DFT results

When chalcopyrite CuInSe2 in I-42d (at 2 GPa) is calculated with DFT-PBE, the cell volume per atom is 24.6 Å³ per atom. In the lab, CuInSe2 (I-42d) at ambient pressure shows a volume of 24.29 Å³/atom (diffraction).

When orthorhombic TaTi₃Si₄ in Pmmm, no. 47 is calculated with DFT (r2SCAN), the D(E) averaged from about 0.2 eV below to about 0.2 eV above E_F is 0.559 states/eV per atom.

We ran MACE-MPA-0 (machine-learned potential) on rhombohedral TiMoN₂ in R3̄m, no. 166 (remark: without LO-TO splitting) and found that its highest Γ-point phonon frequency is 454 cm⁻¹.

We ran rigid-ion Morse (force field) on rock-salt MgO (uniaxial strain ∥ [111]: -2.4%) and found that its cell volume per atom is 9.4 Å³ per atom. As measured, unstrained MgO (Fm-3m) has a volume of 9.35 Å³/atom (300 K, diffraction).

We ran SevenNet-0 (machine-learned potential) on tetragonal TaO₂H in P4/mmm, no. 123 and found that its ΔH_f is -1.82 eV atom⁻¹.

We ran optB88-vdW on rhombohedral CdP₂SnS₆ in R3̄, no. 148 (R3̄ chemical order, 100% hetero-pairs) and found that its orientationally averaged effective hole mass (harmonic average) is 1.124 m_0.

When orthorhombic Mn₂FePd₃ in Cmmm, no. 65 ([100]–[001] shear strain: +5.4%) is calculated with DFT (LDA), the net spin moment is 1.77 μB per atom.

When orthorhombic Pb₂HfTiO₆ in Pmm2, no. 25 ((001) plane strained biaxially by +1.6%) is calculated with DFT-PBE, the elastic strain energy is 4.122 meV atom⁻¹ and the average in-plane normal stress (+ tensile, − compressive) is 3.191 GPa.

We ran DFT (LDA) on trigonal Al₂NP in P3m1, no. 156 ((0001) plane strained biaxially by +0.5%) and found that its cell volume per atom is 14.7 Å³ per atom.

We ran DFT-PBEsol on La2PtZnGe2 in P-6m2 (on the lattice of La2PtCdGe2) and found that its mean NN distance is 2.766 Å and its average distance from the Zn site to its 3 nearest neighbors is 2.554 Å.

When rhombohedral Au₅Sn in R32, no. 155 (uniaxial strain ∥ [112̄0]: -1%) is calculated with MACE-MPA-0 (machine-learned potential), the cell volume per atom is 19.0 Å³ per atom. In experiments on unstrained Au5Sn (R32), the volume is 17.88 Å³/atom (diffraction).

We ran revPBE on rhombohedral NaLiTaNbO₆ in R3, no. 146 and found that its ΔH_f is -2.42 eV atom⁻¹.

We ran DFT-PBEsol on Ba4TeSe3 in Pm-3m and found that its cell volume per atom is 37.2 Å³ per atom.

When rhombohedral Zr₄WC₅ in R3̄m, no. 166 (uniaxial strain ∥ [0001]: +2.4%) is calculated with CHGNet 0.3.0 (machine-learned potential), the elastic strain energy is 4.765 meV atom⁻¹ and the axial stress under uniaxial loading (tensile positive) is 5.178 GPa.

When anti-Ruddlesden-Popper Ca₄P₂O is calculated with rev-vdW-DF2, the orientationally averaged effective hole mass (harmonic average) is 0.508 m_0.

When Ge2Sb2Te5 in Cm (+3% biaxial strain in the (001) plane, other dimensions held) is calculated with DFT-PBEsol, the mean NN distance is 2.850 Å, the shortest Ge–neighbor distance in the first coordination shell is 2.749 Å and the maximum first-shell bond length around germanium is 3.256 Å.